Computed values

| formula | symmetry | system | method | remark | result | expt. |
|---|---|---|---|---|---|---|
| Cr1 O3 V1 | R32 | -2% biaxial strain in the (0001) plane | PBE+U | doubtful: the cells may be in different spin or electronic states, so their differences needn't come from the stated change | highest spin moment of any atom 2.736 μ_B | - |
| Ge5Si3 | P3m1 | -3.6% uniaxial strain along [0001], other dimensions held | Tersoff (force field) | - | minimum optical phonon frequency ω_min at the Γ point (imaginary modes negative) 70.40 1/cm | - |
| B1 Ni2 Ta2 Ti2 | I-4m2 | - | GGA-PBE | - | unit-cell edge length a 8.243 Å; length of lattice vector c 11.62 Å | - |
| Zn2SSe | P3m1 | - | r²SCAN | - | theoretical density 4.753 g/cc; mean nearest-neighbour distance 2.364 Å; unit-cell edge length a 3.901 Å; length of lattice vector c 6.410 Å; mean distance between the zinc site and the 4 closest atoms 2.395 Å | - |
| Ga4 S1 Se3 | P3m1 | -2.4% biaxial strain in the (0001) plane | PBE0@PBE | - | calculated lowest direct band-gap energy E_dir 3.019 eV | - |
| Ca1 Ni1 O6 Si2 | C2/c | - | GGA-PBE | - | highest spin moment of any atom 1.622 μ_B | - |
| N8 Nb7 Ti1 | P2/m | - | GGA-PBEsol | - | heat of formation -1.3 eV per atom | - |
| Cu2 O2 Pb1 | C2/c | -1.5% biaxial strain in the (001) plane | GGA-PBE | - | distance from copper to the furthest atom in its first coordination sphere 1.877 Å; strain component in the direction normal to (001) 1.412 % | - |
| Nb1 S4 Sb1 | P-6m2 | -1% biaxial strain in the (0001) plane | DFT-LDA | - | D(E) averaged from about 0.2 eV below to about 0.2 eV above EF 0.598 states/eV per atom; strain energy 2.322 meV per atom; mean biaxial stress (tension positive) -1.941 GPa | - |
| Bi1 K2 O6 Sb1 | R3 | -4.5% biaxial strain in the (10-10) plane | GGA-PBE | - | calculated lowest direct band-gap energy E_dir 1.672 eV | - |
| Mo1 N2 W1 | P6_3/mmc | +1.5% biaxial strain in the (0001) plane, other dimensions held | GGA-PBE | - | minimum optical phonon frequency ω_min at the Γ point (imaginary modes negative) 70.08 1/cm | - |
| BaNiSe2 | R-3m | - | optB88-vdW | - | calculated band gap 0.5 eV | - |
| O4 Sc1 Ta1 | P-4m2 | - | rev-vdW-DF2 | doubtful | average electron effective mass 0.68 m0 | - |
| beta-Si3N4 | - | started as P63/m | MACE-MPA-0 (machine-learned potential) | - | Hill shear modulus 127.0 GPa; Hill-averaged Young's modulus 323.8 GPa; second-order elastic constant C11 413.9 GPa; second-order elastic constant C12 173.7 GPa; second-order elastic constant C13 118.8 GPa; second-order elastic constant C33 501.9 GPa | shear modulus 122 GPa (β, ceramic, hot-pressed, directional average), Young's modulus 290 GPa (β (hexagonal)), C11 433 GPa (single crystal, Brillouin scattering), C12 195 GPa (β, single crystal), C13 120 GPa (β, whiskers), C33 574 GPa (β, single crystal) |
| C1 N2 Nb3 | C2/m | -0.75% biaxial strain in the (001) plane | GGA-PBEsol | - | cell volume per atom 11 Å3/atom | - |
| C2 Nb1 Zr1 | R-3m | - | r²SCAN | - | minimum optical phonon frequency ω_min at the Γ point (imaginary modes negative) 162.0 1/cm | - |
| Li2 Mo1 Pb1 Se4 | Pmm2 | at 2 GPa | GGA-PBEsol | - | calculated band gap 0.0 eV | - |
| MoCo3GeSi3 | R3 | - | MACE-MPA-0 (machine-learned potential) | - | cell volume per atom 12 Å3/atom | - |
| TiSi2O6 | C222 | +2% biaxial strain in the (001) plane, other dimensions held | CHGNet 0.3.0 (machine-learned potential) | - | strain energy 8.181 meV per atom; mean biaxial stress (tension positive) 3.994 GPa | - |
| Ca1 Cl1 N1 Sr1 | R3m | +3.6% biaxial strain in the (0001) plane, other dimensions held | GGA-PBE | - | static dielectric constant κ 20 | - |
| ZrCl4 | P2/c | at 4 GPa | HSE06@PBE | - | calculated band gap 4.7 eV | - |
| As2 P1 Tl1 Zn3 | P-6m2 | +0.5% biaxial strain in the (0001) plane | optB88-vdW | - | D(E) averaged from about 0.2 eV below to about 0.2 eV above EF 0.530 states/eV per atom; strain energy 0.473 meV per atom; mean biaxial stress (tension positive) 0.454 GPa | - |
| YIn4N5 | R-3m | - | GGA-PBE | doubtful: it includes the strain energy of another functional's geometry | heat of formation -0.1 eV per atom | - |
| ThGa | Pnma | +1.5% uniaxial strain along [001], other dimensions held | r²SCAN | - | mean nearest-neighbour distance 2.884 Å; shortest Th–neighbor distance in the first coordination shell 3.134 Å; distance from thorium to the furthest atom in its first coordination sphere 3.326 Å | - |